{"formula": "PtSe4Sn", "sg": "P2/c, No. 13", "case": "2D sheet, 2-layer slab", "xc": "rev-vdW-DF2", "average nearest-neighbor distance ⟨dNN⟩ [angstrom]": 2.560, "thickness d from the bottommost to the topmost atom [angstrom]": 8.924, "average interlayer spacing [angstrom]": 5.875}
{"formula": "C2SiTa", "sg": "R3m, No. 160", "case": "(11-20) facet, 8.0 Å thick film", "xc": "GGA-PBEsol", "surface energy σ [J/m^2]": 2.08}
{"formula": "argutite (GeO2)", "case": "Ag incorporated on the Ge sublattice, 1-in-8 doping, with -2% equibiaxial strain parallel to (001)", "xc": "SevenNet-l3i5 (machine-learned potential)", "ΔE_sub [eV]": 7.07}
{"formula": "CCsNS", "sg": "Pnma, No. 62", "xc": "GGA-PBEsol", "mean atomic volume [Å^3/atom]": 25.6, "experiment": "volume = 26.31 Å³/atom (diffraction)"}
{"formula": "Cu2GaO4Sc", "sg": "P-3m1, No. 164", "xc": "r²SCAN", "mean atomic volume [Å^3/atom]": 11.8}
{"formula": "Hf4ZrN5", "sg": "Immm", "xc": "MACE-MPA-0 (machine-learned potential)", "formation enthalpy [eV per atom]": -1.80}
{"formula": "As5Ga6P", "sg": "Cm, No. 8", "case": "(010) facet, 6.1 Å thick film", "xc": "GGA-PBE", "electron affinity [eV]": 4.70}
{"formula": "InGaSe2", "sg": "R3m", "case": "Sb substituting for Se (next to 3 In), 1 in 14", "xc": "PET-MAD-S 1.6+D3(BJ) (machine-learned potential)", "ΔE_sub [eV]": 2.03}
{"formula": "LaO3Y", "sg": "P21/m, No. 11", "case": "neutral La vacancy, simulation box of 30 atoms", "xc": "RPBE", "net spin magnetic moment per cell [Bohr magnetons]": 3, "highest spin moment of any atom [Bohr magnetons]": 0.408}
{"formula": "Hf3W3C5N", "sg": "P31m", "xc": "GGA-PBE", "remark": "doubtful: it includes the strain energy of another functional's geometry", "energy of mixing ΔE_mix (reference states: HfWN2 and HfWC2, both in space group P-6m2) [meV/atom]": -35.66}
{"formula": "SSe2Zn3", "sg": "P3m1, No. 156", "case": "(11-20) facet, 4.0 Å thick film", "xc": "GGA-PBEsol", "electron affinity [eV]": 3.22}
{"formula": "As2Ga3Sb", "sg": "Imm2, No. 44", "case": "(010) facet, 6.3 Å thick film", "xc": "GGA-PBE", "average nearest-neighbor distance ⟨dNN⟩ [angstrom]": 2.531, "geometric slab thickness excluding atomic radii [angstrom]": 4.639, "shortest interatomic distance d_min [angstrom]": 2.497}
{"formula": "chalcopyrite CuGaSe2", "sg": "I-42d", "case": "(110) surface, 7.9 Å film", "xc": "r²SCAN", "surface energy σ [J/m^2]": 0.43}
{"formula": "C2NbTa", "sg": "P-6m2, No. 187", "case": "(11-20) facet, 9.1 Å thick film", "xc": "RPBE", "mean density of states in a window of roughly ±0.2 eV centred on EF [states/eV per atom]": 0.554}
{"formula": "Ge2PbSi", "sg": "Pmn21, No. 31", "case": "neutral Pb vacancy, 32 atoms per supercell, pure elements as reference", "xc": "SevenNet-l3i5 (machine-learned potential)", "ΔEf [eV]": 0.77}
{"formula": "CdP2Si", "case": "(11-20)-cut slab, ca. 8 Å thick, in the ordered crystal's own setting", "xc": "GGA-PBEsol", "E_vac − E_VBM [eV]": 5.17}
{"formula": "Sr2MoRuO6", "sg": "I4/m", "case": "(100) surface, 11.2 Å film", "xc": "GGA-PBE", "surface energy σ [J/m^2]": 1.14}
{"formula": "Cu", "sg": "Fm-3m, No. 225", "case": "substitutional Zn, 1 in every 27 substituted", "xc": "LDA", "remark": "doubtful: it includes the strain energy of another functional's geometry", "ΔE_sub [eV]": -0.48}
{"formula": "AlGa2N6Sc3", "sg": "Cm, No. 8", "xc": "GGA-PBEsol", "mean atomic volume [Å^3/atom]": 12.4}
{"formula": "MoS6W2", "sg": "Cm, No. 8", "case": "2D sheet, 2-layer slab", "xc": "rev-vdW-DF2", "remark": "doubtful", "E_vac − E_VBM [eV]": 5.38}
{"formula": "NiSiV", "sg": "F-43m, No. 216", "case": "Fe incorporated on the Ni sublattice, 25% Fe-doped", "xc": "GGA-PBEsol", "a [angstrom]": 5.401, "average of the 8 shortest interatomic distances from the doping site [angstrom]": 2.316, "ΔV/V (per-atom volumes) [%]": -1.092}
{"formula": "HfO4Ti", "sg": "I-4m2, No. 119", "case": "Pd incorporated on the Ti sublattice, 1 in every 5 substituted", "xc": "HSE06", "computed width of the largest electronic gap close to EF [eV]": 3.020, "computed occupied-unoccupied gap [eV]": 3.020, "experiment": "HfO4Ti (orthorhombic, Pbcn): optical gap = 3.42 eV (film, as deposited, indirect allowed transition, XPS Hf:Ti 0.48:0.52, optical absorption)"}
{"formula": "FeCoNi", "sg": "Imm2", "case": "(010) surface, 3.5 Å film", "xc": "MACE-MPA-0 (machine-learned potential)", "surface energy σ [J/m^2]": 2.22}
{"formula": "Be3LaYAs4", "sg": "P-6m2", "xc": "WC", "remark": "doubtful: the cell and its end members may not have kept one structure", "energy of mixing ΔE_mix (reference states: Be3La2As4 and Be3Y2As4, both in space group P-6m2) [meV/atom]": 20.79}
{"formula": "CdPbPt", "sg": "P4/nmm, No. 129", "xc": "SevenNet-l3i5 (machine-learned potential)", "remark": "without LO-TO splitting", "highest optical phonon frequency at Γ [1/cm]": 117}
{"formula": "tetragonal O2Zr", "case": "(100) facet, 9.0 Å thick film", "xc": "HSE06@PBE", "computed smallest valence-to-conduction band gap at the same k-point [eV]": 4.967, "experiment": "O2Zr (tetragonal, P42/nmc): smallest direct gap = 5.87 eV (film, nanostructure, 5 nm layers in Al2O3 nanolaminate, Al2O3 absorption subtracted, optical transmission and reflection)"}
{"formula": "I6LaY", "sg": "R3, No. 146", "xc": "LDA", "mean atomic volume [Å^3/atom]": 41.1}
{"formula": "brookite TiO2", "sg": "Pbca", "xc": "GGA-PBEsol", "mean atomic volume [Å^3/atom]": 10.7, "experiment": "volume = 10.72 Å³/atom (diffraction)"}
{"formula": "Al2C5SiTa3", "sg": "P1, No. 1", "xc": "RPBE", "mean atomic volume [Å^3/atom]": 11.3}
{"formula": "CoFe2O3", "sg": "I4/mmm, No. 139", "xc": "GGA-PBEsol", "remark": "doubtful", "mean density of states in a window of roughly ±0.2 eV centred on EF [states/eV per atom]": 0.819, "spin polarization ratio near the Fermi energy [%]": -88.49}
{"formula": "zinc-blende InAs", "sg": "F-43m", "case": "neutral In vacancy, 32-atom cell", "xc": "r²SCAN", "mean outward displacement of first-shell atoms from the defect site [angstrom]": -0.214, "max. displacement of host atoms [angstrom]": 0.214}
{"formula": "zinc-blende GeSi", "sg": "F-43m, No. 216", "case": "As incorporated on the Ge sublattice, 1 in every 16 substituted", "xc": "GGA-PBE", "ΔE_sub [eV]": 0.64}